| Crystal | Space group | Case | Theory | Volume [Å³/atom] | experiment |
|---|---|---|---|---|---|
| Pd6GeSi2 | No. 174 | biaxial ε∥ = -3%, (0001) plane | PBE | 14.6 | - |
| Nb5Ti3N8 | No. 10 | - | MACE-MPA-0 (machine-learned potential) | 10.4 | - |
| Nb3TaO8 | No. 21 | biaxial ε∥ = +2%, (100) plane | PET-OMat-S (machine-learned potential) | 12.8 | - |
| α-zirconium monosilicide | No. 62 | biaxial ε∥ = +3%, (001) plane | PET-OMat-S (machine-learned potential) | 18.5 | unstrained ZrSi (Pnma): volume 17.41 Å³/atom (diffraction) |
| RuNbO4 | No. 65 | uniaxial strain ε = -1.2% along [010] | PBEsol | 11.0 | - |
| hexagonal close-packed nickel | - | biaxial ε∥ = +3%, (0001) plane | revPBE | 11.4 | unstrained Ni (Fm-3m): volume 10.94 Å³/atom (diffraction) |
| zinc metasilicate (ZnSiO3) | No. 44 | input geometry with Cm symmetry | r2SCAN | 8.7 | ZnSiO3 (C2/c): volume 11.05 Å³/atom (diffraction) |
| GaAlBi2 | P-4m2 | +2% uniaxial strain along [001] | LDA | 30.9 | - |
| InAl5Sb6 | P31m | +2.4% biaxial strain in the (10-10) plane | AM05 | 31.5 | - |
| CdSiNSb | No. 156 | under an applied pressure of 1 GPa | PBE+D3(BJ) | 20.6 | - |
| cubic tetranickel nitride | - | biaxial ε∥ = -0.5%, (110) plane | LDA | 9.6 | - |
| hexagonal molybdenum monophosphide | - | biaxial ε∥ = -1.2%, (0001) plane | SevenNet-l3i5 (machine-learned potential) | 14.4 | unstrained MoP (P-6m2): volume 14.35 Å³/atom (diffraction) |